Calculated properties

Formula	Symmetry	Functional	R2SCAN gap with the coupling [eV]	observed
monoclinic HMgSe	C2/m, no. 12	r2SCAN + SOC	3.78	-
monoclinic Li2Na3O6Tc	C2/m, no. 12	r2SCAN + SOC	1.73	-
C14H20N4S	P21	r2SCAN + SOC	2.17	-
monoclinic Ag4Cl6Pb	Cm, no. 8	r2SCAN + SOC	1.71	-
Ag5SbS4Br2	Amm2	r2SCAN + SOC	0.95	-
monoclinic RbS3TlZr	P21/m, no. 11	r2SCAN + SOC	1.49	-
rhombohedral ClOPaSe	R3m, no. 160	r2SCAN + SOC	1.14	-
Bi2TeS2	R-3m	r2SCAN + SOC	0.39	-
rhombohedral AcBr6KNa2	R3, no. 146	r2SCAN + SOC	5.07	-
cubic Br12CaCd3Rb4	Im-3m, no. 229	r2SCAN + SOC	2.45	-
tetragonal F7Na3Sr2	I4/mmm, no. 139	r2SCAN + SOC	4.85	-
cubic CdO	F-43m, no. 216	r2SCAN + SOC	0.00	CdO (Fm-3m): optical gap 2.1 eV (mostly optical gaps, may exceed electronic gap)
trigonal B12H12Ra	P31c, no. 159	r2SCAN + SOC	6.10	-
Li2Pt(OH)6	P-3	r2SCAN + SOC	3.07	-
C36H34N4O4	P-1	r2SCAN + SOC	1.41	-
lead-zinc melilite (O7Pb2Si2Zn)	-	r2SCAN + SOC	3.17	-
rhombohedral Ba2NbS6Ti	R-3m, no. 166	r2SCAN + SOC	0.20	-
tetragonal Li2NbOs2Si2Ta	P-4m2, no. 115	r2SCAN + SOC	0.35	-
MgAl2O4	R3m	r2SCAN + SOC	5.26	-
BaGeS3	P21/c	r2SCAN + SOC	2.76	-
monoclinic AsCdCsS3	P21/c, no. 14	r2SCAN + SOC	2.93	-
orthorhombic PtS2	Pbca, no. 61	r2SCAN + SOC	1.14	PtS2 (P-3m1): band gap 0.7 eV (powder, quoted from Hulliger)
cubic CdCl8Cs6	Fm-3m, no. 225	r2SCAN + SOC	4.57	-
SrCdAsI	R-3m	r2SCAN + SOC	0.99	-